Se (space group P3121), ε_biax = +1.5% in the (0001) plane / PBE+D3(BJ) / electron band mass 0.12 mₑ
Ta2O5 (space group Cmmm), (100) biaxial strain, ε∥ = +2%, ε⊥ = 0 / HSE06@PBE / theoretical band gap Eg 3.87 eV [experiment: unstrained Ta2O5 (phase not stated): band gap = 3.9 eV]
TlSbO2 (space group P4mm), ε_biax = -1.5% in the (001) plane / MACE-MPA-0+D3(BJ) (machine-learned potential) (remark: doubtful: it relaxed to a cell whose proportions differ from the given one's by over 8%) / volume per atom 19.6 Å^3/atom
C3Si5 (space group Pm) / PBE / density of states N(E) averaged over approximately EF ± 0.2 eV 0.136 states/eV per atom
BaBiO2Cl (space group Cmcm) / PBEsol / crystal density 6.375 g cm⁻³ / mean nearest-neighbour distance 2.503 Å / a-axis length 5.874 Å / b 12.86 Å / unit-cell edge length c 5.705 Å / avg. NN distance at the Ba site (4 neighbors) 2.631 Å [experiment: a = 5.88, b = 12.945, c = 5.677 Å (single crystal, single-crystal X-ray diffraction, on the paper's own axes)]
P, sheet, isotropic in-plane strain of -1.6% / vdW-DF-C09 (remark: without LO-TO splitting) / maximum zone-center phonon frequency (no LO-TO splitting) 477 cm-1
Al2O3 (space group R-3) / PBE / VRH shear modulus G 124.4 GPa / aggregate Young's modulus Y (VRH) 305.7 GPa / elastic stiffness constant C11 438.5 GPa / elastic stiffness constant C12 122.3 GPa / elastic stiffness constant C13 67.10 GPa [experiment: Al2O3 (phase not stated): shear modulus = 162 GPa (ceramic, high purity), Young's modulus = 400 GPa (platelets)]
MgZn3Se2Te2 (space group Pm) / MACE-MPA-0 (machine-learned potential) / compression modulus 45 GPa
Ba2Zr2Ti3O12 (space group R-3), uniaxial [11-20] strain of +3% / SevenNet-l3i5+D3(BJ) (machine-learned potential) / strain-induced change in total energy 6.247 meV/atom / uniaxial stress σ (positive in tension) 5.154 GPa
W2MoGeSi5 (space group Cm), ε_biax = -0.75% in the (001) plane / PBE / volume per atom 13.8 Å^3/atom
Mg2CdPb (space group Pmm2), (100) biaxial strain, ε∥ = -3%, ε⊥ = 0 / PBE / mean biaxial stress (tension positive) -3.215 GPa
ordered GeS0.25Se0.75 (space group P21) / rev-vdW-DF2 / electron band mass 0.24 mₑ
SrSi2 (space group P4132) / PBE (remark: without LO-TO splitting) / maximum zone-center phonon frequency (no LO-TO splitting) 405 cm-1
PbSiP2 (space group P3m1) / PBE0@PBE / theoretical min. direct gap 2.192 eV
alpha-Si3N4 (space group P31c) / PBE (remark: doubtful) / directionally averaged hole effective mass (harmonic mean) 1.422 mₑ
KNa2Cl3 (space group Immm) / AM05 / volume per atom 26.2 Å^3/atom
Ba3HfTi2O9 (space group Pmm2) / RPBE / theoretical min. direct gap 2.602 eV
CeNi4Sn (space group Cmmm) / MACE-MPA-0 (machine-learned potential) / min. optical phonon freq. at Γ (imag. as negative) 60.27 cm-1
TiVGe2 (space group Pmm2), [001], [010] shear strain component = +2.25% / PBE / mean nearest-neighbour distance 2.635 Å / shortest Ti–X distance (X in the first shell) 2.666 Å / longest Ti bond length in the first coordination shell 2.946 Å
CoAgAl2 (space group P4/mmm) / WC / total magnetic moment per atom 0.12 μB per atom
ordered In0.5Al0.5N (space group I-42d), ε_biax = +3.6% in the (001) plane / MACE-MPA-0+D3(BJ) (machine-learned potential) / strain-induced change in total energy 15.46 meV/atom / mean biaxial stress (tension positive) 5.188 GPa
NbMoSe4, sheet / r²SCAN / vacuum work function 5.66 eV
WO3 (space group Pm-3m), -4.5% strain along [001], no Poisson relaxation / PBEsol (remark: without LO-TO splitting) / maximum zone-center phonon frequency (no LO-TO splitting) 803 cm-1
ordered GaP0.5As0.5 (space group P-4m2) / MACE-MPA-0 (machine-learned potential) / volume per atom 22.2 Å^3/atom
AuSbPI (space group Pmc21) / PBE+D3(BJ) / volume per atom 24.4 Å^3/atom
Li2SrGeS4 (space group I-42m) / LDA / a-axis length 6.453 Å / unit-cell edge length c 7.569 Å / crystal density 3.186 g cm⁻³ / mean nearest-neighbour distance 2.361 Å / shortest Sr–X distance (X in the first shell) 3.026 Å / longest Sr bond length in the first coordination shell 3.107 Å [experiment: a = 6.542, c = 7.751 Å (tetragonal), density = 3.027 g/cm³ (tetragonal, X-ray density)]
WRh3 (space group P63/mmc) / SevenNet-0 (machine-learned potential) / volume per atom 14.5 Å^3/atom [experiment: volume = 14.00 Å³/atom (diffraction)]
Ga3P2As (space group P3m1) / PBEsol+D3(BJ) / volume per atom 20.9 Å^3/atom
WRu3 (space group R-3m) / PET-OMAD-S (machine-learned potential) / min. optical phonon freq. at Γ (imag. as negative) -227.8 cm-1
Zn5HgSe6 (space group P3m1) / Stillinger-Weber (force field) / VRH shear modulus G 25.67 GPa / aggregate Young's modulus Y (VRH) 67.65 GPa / elastic stiffness constant C11 103.0 GPa / elastic stiffness constant C12 46.18 GPa / elastic stiffness constant C13 40.69 GPa / elastic stiffness constant C33 95.80 GPa
LuBi2O4Cl (space group P4/mmm), ε_biax = -0.5% in the (001) plane / TASK / theoretical min. direct gap 2.936 eV
KAsGeO (space group R3m) / PBEsol / heat of formation -0.34 eV per atom